{"formula": "BaBrI", "sg": "F-43m", "xc": "HSE06@PBE", "calculated E_gap [eV]": 5.1, "measured": "BaBrI (Pnma): optical gap = 5.3 eV (78 K)"}
{"formula": "B2 ZrCu", "xc": "revPBE", "remark": "doubtful", "total magnetic moment per atom [μB/atom]": 0.2}
{"formula": "molybdenum monophosphide", "sg": "P-6m2, hexagonal", "case": "biaxial ε∥ = +3.6%, (0001) plane", "xc": "PET-MAD-S 1.6 (machine-learned potential)", "volume per atom [Å^3/atom]": 15, "measured": "unstrained MoP (P-6m2): volume = 14.35 Å³/atom (diffraction)"}
{"formula": "CuLi₂TlO₂", "sg": "I4mm, tetragonal", "xc": "MACE-MPA-0 (machine-learned potential)", "elastic tensor component C44 [GPa]": 2.06, "ν (Hill average)": 0.389}
{"formula": "EuSiN₂", "sg": "P3m1, trigonal", "xc": "DFT (PBE)", "remark": "doubtful", "electronic DOS in a window of about ±0.2 eV centered on the Fermi energy [states/eV per atom]": 0.336, "spin polarisation in the vicinity of the Fermi level [%]": 84.87}
{"formula": "B2 RuAl", "sg": "Pm-3m", "case": "+1.2% uniaxial strain along [110]", "xc": "DFT (PBEsol)", "calculated E_gap [eV]": 0.0, "measured": "unstrained RuAl (Pm-3m): band gap = 0 eV (metallic, no gap)"}
{"formula": "Al₃AgLi₂O₆", "sg": "C2/m, monoclinic", "case": "biaxial ε∥ = -2.4%, (001) plane", "xc": "PBE0@PBE", "calculated E_gap [eV]": 4.8}
{"formula": "wurtzite aluminium arsenide", "xc": "r2SCAN+D4", "calculated E_gap [eV]": 2.1, "measured": "AlAs (zinc blende, F-43m): band gap = 2.15 eV (300 K, indirect)"}
{"formula": "high-temperature clinoenstatite (magnesium metasilicate)", "sg": "C2/c, monoclinic", "case": "(001)-plane biaxial strain: +3%, cell clamped out of plane", "xc": "DFT (PBE)", "strain energy [meV atom⁻¹]": 11.88, "average in-plane stress (tensile positive) [GPa]": 5.179}
{"formula": "InTe", "sg": "P63/mmc", "case": "+0.8% uniaxial strain along [11-20]", "xc": "DFT (LDA)", "wavenumber of the lowest-lying optical phonon at the Brillouin zone centre (negative if imaginary) [1/cm]": 18.94}
{"formula": "GaAuS₂", "sg": "P3m1, trigonal", "case": "in the AuInS₂ lattice", "xc": "DFT (PBEsol)", "electronic DOS in a window of about ±0.2 eV centered on the Fermi energy [states/eV per atom]": 0.250, "avg. Fermi velocity vF [10⁵ m/s]": 3.602}
{"formula": "21R-SiC", "sg": "R3m", "case": "-0.75% uniaxial strain along [0001]", "xc": "PBE+D3(BJ)", "harmonic mean of the directional hole effective masses [mₑ]": 0.643, "measured": "SiC (6H, P63mc): hole mass = 1 m_e (p-type, Hall measurements)"}
{"formula": "Ti₂PbSrO₆", "sg": "Pmm2, orthorhombic", "case": "+4.5% [001]/[100] shear strain", "xc": "DFT (r2SCAN)", "remark": "doubtful", "electron effective mass m* [mₑ]": 0.80}
{"formula": "SiGe", "sg": "Imm2", "case": "+2% biaxial strain in the (001) plane, other dimensions held", "xc": "DFT (PBE)", "strain energy [meV atom⁻¹]": 10.02, "average in-plane stress (tensile positive) [GPa]": 3.491}
{"formula": "Mn₃KF₇", "sg": "Imma, orthorhombic", "xc": "PBE+U", "total magnetic moment per atom [μB/atom]": 0.0}
{"formula": "HfSnS2Se2", "case": "sheet, +2% uniaxial strain in its plane, at right angles to a shortest lattice vector, other dimensions held", "xc": "hybrid DFT (HSE06)", "remark": "doubtful", "electron affinity (EA) [eV]": 6.1}
{"formula": "cubic strontium titanium oxide", "sg": "Pm-3m, cubic", "case": "(111)-plane biaxial strain: +2%, cell clamped out of plane", "xc": "rigid-ion Morse (force field)", "strain energy [meV atom⁻¹]": 12.01, "average in-plane stress (tensile positive) [GPa]": 7.596}
{"formula": "β-SnS", "sg": "Cmcm", "case": "+1.2% uniaxial strain along [001]", "xc": "DFT (LDA)", "volume per atom [Å^3/atom]": 23, "measured": "unstrained SnS (Pnma): volume = 24.54 Å³/atom (diffraction)"}
{"formula": "monoclinic NiP2", "sg": "C2/c", "case": "-0.8% biaxial strain in the (100) plane", "xc": "DFT (LDA)", "wavenumber of the lowest-lying optical phonon at the Brillouin zone centre (negative if imaginary) [1/cm]": 86.09}
{"formula": "FeCsSe₂", "sg": "Immm, orthorhombic", "case": "FM ordering", "xc": "DFT (PBE)", "electronic DOS in a window of about ±0.4 eV centered on the Fermi energy [states/eV per atom]": 0.548, "spin polarisation in the vicinity of the Fermi level [%]": 51.00, "largest local magnetic moment (spin contribution) [μ_B]": 2.474}
{"formula": "Au", "sg": "Fm-3m", "xc": "EAM (force field)", "Voigt–Reuss–Hill shear modulus [GPa]": 27.53, "E_Hill [GPa]": 78.28, "elastic tensor component C11 [GPa]": 186.5, "elastic tensor component C12 [GPa]": 157.5, "elastic tensor component C44 [GPa]": 42.20, "ν (Hill average)": 0.422, "measured": "shear modulus = 29 GPa, Young's modulus = 77 GPa (298 K, commercial purity), C11 = 186 GPa (single crystal, 298 K, adiabatic), C12 = 157 GPa (fcc), C44 = 42 GPa (fcc, 298 K), Poisson's ratio = 0.42 (fcc, as drawn)"}
{"formula": "InGaAlSb3", "sg": "Cm", "case": "Cm order with 57% unlike pairs", "xc": "DFT (r2SCAN)", "volume per atom [Å^3/atom]": 31}
{"formula": "AlScAg₂O₄", "sg": "P-3m1, trigonal", "xc": "revPBE", "bulk modulus K [GPa]": 125}
{"formula": "AlGa₃PAs₃", "sg": "Cm, monoclinic", "xc": "GLLB-SC", "electron effective mass m* [mₑ]": 0.10}
{"formula": "15R-ZnS", "sg": "R3m", "xc": "DFT (PBEsol)", "a-axis length [Å]": 3.785, "c lattice constant [Å]": 46.45, "density [g/cc]": 4.210, "mean distance to the closest neighbouring atom [Å]": 2.319, "measured": "a = 3.82, c = 46.8 Å (15R, hexagonal axes); ZnS (phase not stated): density = 4.08 g/cm³ (CVD material)"}
{"formula": "MoTiK₂O₆", "sg": "P4/mmm, tetragonal", "case": "pressure: 5 GPa", "xc": "DFT (PBEsol)", "volume per atom [Å^3/atom]": 12}
{"formula": "rhombohedral KIO3", "sg": "R3m", "case": "started as R3m", "xc": "DFT (r2SCAN)", "structural energy difference relative to the P1 form [meV atom⁻¹]": 7.30}
{"formula": "Mo2SeTe3", "sg": "P3m1", "case": "-2.25% biaxial strain in the (0001) plane, other dimensions held", "xc": "revTPSS", "calculated direct band gap [eV]": 0.926}
{"formula": "chalcopyrite copper indium selenide", "sg": "I-42d, tetragonal", "case": "biaxial ε∥ = +1%, (001) plane", "xc": "DFT (PBEsol)", "a-axis length [Å]": 5.825, "c lattice constant [Å]": 11.45, "density [g/cc]": 5.749, "mean distance to the closest neighbouring atom [Å]": 2.457, "shortest In nearest-neighbour distance [Å]": 2.624, "maximum first-shell bond length around indium [Å]": 2.624, "measured": "unstrained CuInSe2 (chalcopyrite, I-42d): density = 5.89 g/cm³; unstrained CuInSe2 (tetragonal, I-42d): a = 5.751, c = 11.552 Å"}
{"formula": "Ge₂As₂Te₅", "sg": "P-3m1, trigonal", "case": "biaxial ε∥ = +1.2%, (0001) plane", "xc": "HSEsol", "calculated direct band gap [eV]": 0.639}
{"formula": "In₄P₂AsSb", "sg": "Cm, monoclinic", "xc": "DFT (LDA)", "volume per atom [Å^3/atom]": 28}
{"formula": "KLaHf2O6", "sg": "Fm-3m", "case": "at 12 GPa", "xc": "DFT (r2SCAN)", "volume per atom [Å^3/atom]": 13}